Crystal	Space group	expt.	Theory	BR (300 K, r2SCAN) [GPa]
pyrochlore-type La2O7Zr2	-	bulk modulus = 171 GPa (pyrochlore, 298 K, value for fully dense material, ultrasonic pulse-echo)	r²SCAN, Reuss's bound at 300 K	162.9
antiperovskite InLa3O	-	-	r²SCAN+rVV10, Reuss's bound at 300 K	69.6
AlCaF6Li	No. 163	-	r²SCAN, Reuss's bound at 300 K	69.7
Sc5Ge3	P63/mcm	-	r²SCAN, Reuss's bound at 300 K	85.3
BBiO3	No. 14	-	r²SCAN, Reuss's bound at 300 K	56.4
Bi2Al4O9	Pbam	bulk modulus = 122 GPa (synchrotron powder XRD in diamond anvil cell)	r²SCAN, Reuss's bound at 300 K	117.8
InSiS3	P-31m	-	r²SCAN+rVV10, Reuss's bound at 300 K	23.6
CoMn	No. 221	-	r²SCAN, Reuss's bound at 300 K	193.6